Calculated properties

compound & space group & case & theory & remark & result & measured \\
\hline
CoMnN2 & R3m & - & SevenNet-l3i5 (machine-learned potential) & - & atomic volume 9.7 Å^3/atom & - \\
AuCuSb2 & P-3m1 & - & PET-OMAD-S (machine-learned potential) & - & atomic volume 20.9 Å^3/atom & - \\
monoclinic GeBiSbTe4 & C2/m & neutral O interstitial, cell size N_atoms = 42 & HSE06@PBE & - & theoretical largest E$_{g}$ near the Fermi energy 0.755 eV; theoretical gap between the highest occupied and lowest unoccupied levels 0.755 eV & undoped GeBiSbTe4 (trigonal, R-3m): band gap 0.2 eV \\
matlockite-type barium hydride chloride & - & (100)-oriented surface, 11.1 Å slab & GGA-PBE & - & EA 1.29 eV & - \\
Al$_{2}$AsP & P$\bar{4}$m2 & - & PET-MAD-S 1.6 (machine-learned potential) & - & atomic volume 21.7 Å^3/atom & - \\
rock-salt lanthanum monotelluride & Fm$\bar{3}$m & - & r²SCAN & - & density of states within about 0.4 eV of the Fermi energy 0.672 states/eV per atom & - \\
CdS$_{2}$Se$_{2}$Zn$_{3}$ & P3m1 & P atom occupying a S lattice site (P$_\text{S}$) (next to 4 Zn), substituted fraction x = 1/8 & HSE & doubtful & M$_{tot}$ per cell 0.000 Bohr magnetons; largest single-site spin moment (m$_{max}$) 0.007 Bohr magnetons & - \\
3R-tantalum(IV) selenide & R3m & sheet, 2-layer & GGA-PBEsol & - & density of states within about 0.2 eV of the Fermi energy 0.789 states/eV per atom & - \\
KLi$_{2}$PS$_{4}$ & I$\bar{4}$2m & (100)-oriented surface, 9.8 Å slab & GGA-PBE & - & ionisation energy 5.79 eV & - \\
chalcopyrite silver indium disulfide & I$\bar{4}$2d & neutral vacancy on the Ag sublattice (V$_\text{Ag}$), relative to the pure elements, supercell of 32 atoms & GGA-PBEsol & - & defect formation enthalpy ΔH$_{f}$ 1.08 eV & - \\
Li2AgAlN2 & Pmn21 & (100) surface, 4.8 Å film & GGA-PBE & doubtful: the cells may differ in a second way, such as a distortion that only some of them made, so their differences needn't come from the stated change & mean nearest-neighbor separation 1.950 Å; geometric slab thickness excluding atomic radii 4.767 Å; minimum atomic pair distance r$_{min}$ 1.802 Å & - \\
CCoMnTe & Pmn2$_{1}$ & - & GGA-PBEsol & - & atomic volume 13.6 Å^3/atom & - \\
Bi$_{2}$Sb$_{2}$Se$_{5}$Te & - & sheet & HSE & - & theoretical energy band gap 1.11 eV & - \\
HfN$_{2}$Zr & P$\bar{6}$m2 & - & GGA-PBEsol & - & density of states within about 0.4 eV of the Fermi energy 0.268 states/eV per atom & - \\
ZrMo$_{2}$O$_{8}$ (zirconium(IV) molybdate) & P$\bar{3}$m1 & sheet, 2-layer & vdW-DF-cx & - & cleavage energy E$_{cl}$ 0.52 J/m^2 & - \\
cubic dilithium sulfide & - & - & GGA-PBEsol & - & average electronic part of the relative permittivity 3.947; isotropically averaged refractive index n(λ → ∞) 1.987; birefringence n$_{∥}$ − n$_{⊥}$ relative to the optic axis 0.000 & - \\
As$_{2}$K$_{2}$S$_{6}$Sn & P$\bar{3}$ & Cl atom occupying a S lattice site (Cl$_\text{S}$), Cl doping level: 16.7% & GGA-PBEsol & - & theoretical largest E$_{g}$ near the Fermi energy 0.797 eV; theoretical gap between the highest occupied and lowest unoccupied levels 0.000 eV & undoped As2K2S6Sn (P-3): band gap 1.89 eV (powder, diffuse reflectance) \\
Cd4Se3Te & P3m1 & Sb substituting for Cd (site 2 of 4), 1 in 16 & r²SCAN+D4 & doubtful: the moment doesn't fit the electron count, so bands are partly filled on this k-mesh & M$_{tot}$ per cell 0.773 Bohr magnetons; largest single-site spin moment (m$_{max}$) 0.221 Bohr magnetons & - \\
SnGe3 & P3m1 & (11-20) surface, 8.3 Å film, hydrogen-capped & GGA-PBEsol & - & nucleus-to-nucleus film thickness excluding hydrogen atoms 6.410 Å; shortest distance between non-H atoms 2.449 Å & - \\
B1 tantalum(IV) carbide & - & - & RPBE & - & density of states within about 0.2 eV of the Fermi energy 0.325 states/eV per atom; mean magnitude of the group velocity on the Fermi surface 9.362 10⁵ m/s & - \\
Co$_{9}$MoNbTa & R3m & - & GGA-PBE & doubtful: it includes the strain energy of another functional's geometry & mixing energy relative to Ta$_{2}$MoCo$_{9}$ and Nb$_{2}$MoCo$_{9}$ in the R3m structure 0.179 meV/atom & - \\
BiSbTe$_{3}$ & R3m & sheet, 2-layer & HSE & doubtful & EA 4.37 eV & - \\
sinoite (disilicon dinitride oxide) & - & - & PBE+D4 & - & theoretical smallest direct gap 5.051 eV & - \\
Ge$_{4}$SSe$_{3}$ & Pmc2$_{1}$ & sheet, 1L & HSE06@PBE & - & ionisation energy 4.75 eV & - \\